Computed values

C2As4O4Se3 (#15) was studied in DFT (LDA), where its electron band mass equals 1.29 mₑ.
HgO (P63mc) was studied in SCAN, where its V/N equals 17.5 Å³/atom. Experiment gives HgO (Imm2) a volume of 16.13 Å³/atom (diffraction).
Within DFT-r2SCAN, Ti2TaV3C4 (titanium tantalum vanadium carbide) (#164) (under an applied pressure of 8 GPa) is found to have an a-axis length of 3.006 angstrom, a c-axis length of 14.30 angstrom, a crystal density of 7.085 g cm⁻³, an average nearest-neighbor distance ⟨dNN⟩ of 2.046 angstrom, a minimum first-shell coordination distance d_min of Ta of 2.208 angstrom and a longest Ta–neighbour distance in the first coordination sphere of 2.208 angstrom.
TiNb2S2Se4 (#156) was studied in HSE06+D3(BJ) (remark: doubtful: it includes the strain energy of another functional's geometry), where its heat of formation equals -1.08 eV/atom.
ordered CoAl0.5In0.5 (#164) was studied in MACE-MPA-0 (machine-learned potential), where its bulk modulus B0 equals 150 GPa.
CsUAuS3 (cesium uranium gold sulfide) (#63) was studied in DFT-HSE06, where its total magnetic moment per atom equals 0.33 Bohr magnetons per atom.
Within DFT-HSE06, Ag4Ge2S4TeSe (#8) is found to have a calculated VBM–CBM gap of 1.44 eV.
Bi2Te3 (R-3m) (at 3 GPa) was studied in DFT-r2SCAN, where its a-axis length equals 4.360 angstrom, its c-axis length equals 28.94 angstrom, its crystal density equals 8.373 g cm⁻³, its average nearest-neighbor distance ⟨dNN⟩ equals 3.114 angstrom, its minimum first-shell coordination distance d_min of Bi equals 3.094 angstrom and its longest Bi–neighbour distance in the first coordination sphere equals 3.288 angstrom. Experiment gives Bi2Te3 (rhombohedral tetradymite, R-3m) at ambient pressure a = 4.384, c = 30.487 Å. Experiment gives Bi2Te3 (tellurobismuthite, R-3m) at ambient pressure a density of 7.74 g/cm³.
Hf2TeOH2Br2 (#6) was studied in DD-RSH-CAM, where its calculated lowest direct band-gap energy E_dir equals 2.261 eV and its median energy of optical excitations equals 6.510 eV.
Within rVV10, C6H12N2O4Sn (#15) (remark: without LO-TO splitting) is found to have a maximum zone-center phonon frequency (no LO-TO splitting) of 3081 cm-1.
CaSb (calcium antimonide) (#194) was studied in SG4, where its calculated VBM–CBM gap equals 0.00 eV.
Mn3WO6 (R-3) (-1.5% uniaxial strain along [11-20], other dimensions held) was studied in rSCAN (remark: not the ground state), where its highest spin magnetic moment among all atomic sites equals 4.475 Bohr magnetons. In the lab, unstrained Mn3WO6 (Ni3TeO6-type, R3) shows an ordered moment of 4.4 μB (for Mn, 5 K, neutron powder diffraction).
Nb5Te2 (I4/mmm) (+1% biaxial strain in the (001) plane) was studied in rev-vdW-DF2, where its V/N equals 21.1 Å³/atom.
Within DFT-r2SCAN, KClF6 (#166) (+0.8% biaxial strain parallel to (11-20)) is found to have a V/N of 15.0 Å³/atom.
U2NiCdSn2 (P-6m2) was studied in DFT-PBEsol, where its V/N equals 20.5 Å³/atom.
Within DFT-HSE06, Zn5STe4 (I-4) is found to have a heat of formation of -0.66 eV/atom.
CaB2F8 (#164) was studied in r2SCAN+rVV10, where its V/N equals 11.6 Å³/atom. As measured, CaB2F8 (Pbca) has a volume of 12.56 Å³/atom (diffraction).
Ta3W2Mo3 intermetallic (#47) (+1% biaxial strain parallel to (001)) was studied in MACE-MPA-0 (machine-learned potential), where its V/N equals 16.8 Å³/atom.
Within PBEsol+SOC, Sr2UMnO6 (strontium uranium manganese oxide) (#225) (remark: doubtful) is found to have a total magnetic moment per atom of 0.26 Bohr magnetons per atom.
Y6N5F (#12) was studied in PET-MAD-S 1.6 (machine-learned potential), where its V/N equals 14.8 Å³/atom.
KBaGeO3F (#187) was studied in vdW-DF, where its electron band mass equals 0.62 mₑ.
LiMgSc8Cu2Zn4 (#10) was studied in PET-OMat-S (machine-learned potential) (remark: without LO-TO splitting), where its maximum zone-center phonon frequency (no LO-TO splitting) equals 353 cm-1.
Al2TeS4 (#12) (strained +4.5% in shear between [010] and [100]) was studied in SevenNet-l3i5+D3(BJ) (machine-learned potential) (remark: doubtful: it relaxed to a cell whose proportions differ from the given one's by over 8%), where its ΔE vs. the undeformed cell equals 1.217 meV atom⁻¹ and its shearing stress equals 0.378 GPa.
Within PET-OMat-S (machine-learned potential), filled skutterudite CaOs4Sb12 (Im-3) is found to have a heat of formation of -0.11 eV/atom.
Mn3Co2Pt3Ni4 intermetallic (#10) (strained +1.12% in shear between [100] and [010]) was studied in DFT-PBEsol, where its calculated VBM–CBM gap equals 0.00 eV.
Within PET-OMat-S (machine-learned potential), Ru5CoAl4 (P4/mmm) is found to have a V/N of 13.3 Å³/atom.
TiVO4 (titanium vanadium oxide) (#109) (+2% [100] uniaxial strain, lateral dimensions fixed) was studied in DFT-r2SCAN, where its total magnetic moment per atom equals 0.17 Bohr magnetons per atom.
Na2LiAg3C6 (R32) was studied in DFT-HSE06, where its real refractive index (193 nm) equals 1.739 and its 193 nm extinction coefficient equals 0.797.
Within DFT-PBEsol, Ag2CoSiTe4 (#121) is found to have a V/N of 27.4 Å³/atom.
Within r2SCAN+D3(BJ), Ga7AlSe5S3 (#156) (strained +2.25% in shear between [1-100] and [11-20]) is found to have an electron band mass of 0.51 mₑ.
CaMgPb2P4 (calcium magnesium lead phosphide) (#82) was studied in PET-MAD-S 1.6+D3(BJ) (machine-learned potential), where its heat of formation equals -0.25 eV/atom.
KMgBiI6 (potassium magnesium bismuth iodide) (#149) (+1% biaxial strain parallel to (0001)) was studied in DFT-HSE06, where its calculated VBM–CBM gap equals 3.60 eV.